Calculated properties

crystal; space group; system; method; remark; atomic volume [Å³ per atom]; experimental value
KOs2S6; Fd-3m; -; PBE; -; 24; -
3C-aluminium nitride; -; -; MACE-MPA-0+D3(BJ) (machine-learned potential); -; 11; AlN (P63mc): volume = 10.43 Å³/atom (diffraction)
KLaZr2O6; I-42m; -; r2SCAN; -; 14; -
In (indium metal); I4/mmm; -; PET-OMat-S (machine-learned potential); doubtful: it relaxed to a cell whose proportions differ from the given one's by over 8%; 28; volume = 26.02 Å³/atom (diffraction)
SrPbZr2O6; Pmm2; -2.4% uniaxial strain parallel to [010]; MACE-MPA-0+D3(BJ) (machine-learned potential); -; 15; -
W4S3Se5; P3m1; +1% biaxial strain in the (0001) plane; PET-OMat-S+D3(BJ) (machine-learned potential); -; 19; -
KInSe2; I-42d; -; PBE; -; 35; KInSe2 (C2/c): volume = 31.17 Å³/atom (diffraction)
SrV3O8; P21/m; -; PBE+U; -; 14; -
VMo2N3; P63/mmc; -; SevenNet-0 (machine-learned potential); -; 10; -
Cd6S3SeTe2; P3m1; +0.75% uniaxial strain parallel to [11-20]; PBEsol; -; 28; -
tiemannite (mercury(II) selenide); -; ε_biax = +4.5% in the (001) plane; Stillinger-Weber (force field); -; 29; unstrained HgSe (F-43m): volume = 27.98 Å³/atom (diffraction)
MgCu6Zn; P4/mmm; ε_biax = -0.8% in the (110) plane; CHGNet 0.3.0 (machine-learned potential); -; 13; -
SnO2 (tin(IV) oxide); C2/c; -; PBE; -; 17; SnO2 (P42/mnm): volume = 11.91 Å³/atom (diffraction)
InGaAl2N4; Pm; -0.75% uniaxial strain parallel to [100]; PBEsol; -; 12; -
RuNi2Ge; Fm-3m; -; PET-OMat-S (machine-learned potential); -; 12; -
Li2Ba3Ni2Sn8; C2/m; -; PBE; -; 27; -